compound & symmetry & system & theory & remark & result & experiment \\
\hline
ordered Cu$_5$Sn$_{0.5}$Ge$_{0.5}$ & C2/m & - & r²SCAN+SOC & - & atomic volume 12.6 Å^3/atom & - \\
GeLiP & P3m1 & - & GGA-PBEsol & - & elastic modulus C$_{13}$ 14.74 GPa; elastic modulus C$_{33}$ 53.65 GPa; elastic modulus C$_{44}$ 12.54 GPa; Poisson's ratio (Voigt–Reuss–Hill average) 0.246; aggregate compressional wave velocity V$_P$ 4.818 km s⁻¹; polycrystalline transverse sound velocity 2.796 km s⁻¹ & - \\
hexagonal-diamond Ge & P63/mmc & -1% uniaxial strain along [1-100] & LDA & - & atomic volume 22.6 Å^3/atom & unstrained Ge (Fd-3m): volume 22.64 Å³/atom (298 K, diffraction) \\
rhombohedral perovskite AlBiO$_3$ & - & - & TM & - & atomic volume 11.0 Å^3/atom & - \\
Hf$_2$Lu$_2$O$_7$ & C2/m & - & GGA-PBEsol & - & bulk modulus K 116 GPa & - \\
MgBe4SSe4 & I-4m2 & - & HSE & without LO-TO splitting & highest phonon wavenumber at q = 0 (without LO–TO splitting) 603 1/cm & - \\
AgSiY$_2$ & Amm2 & - & HSE03 & - & calculated energy gap 0.00 eV & - \\
AlNSc$_2$V & P4/mmm & - & LDA+SOC & - & net magnetization 0.13 μ_B/atom & - \\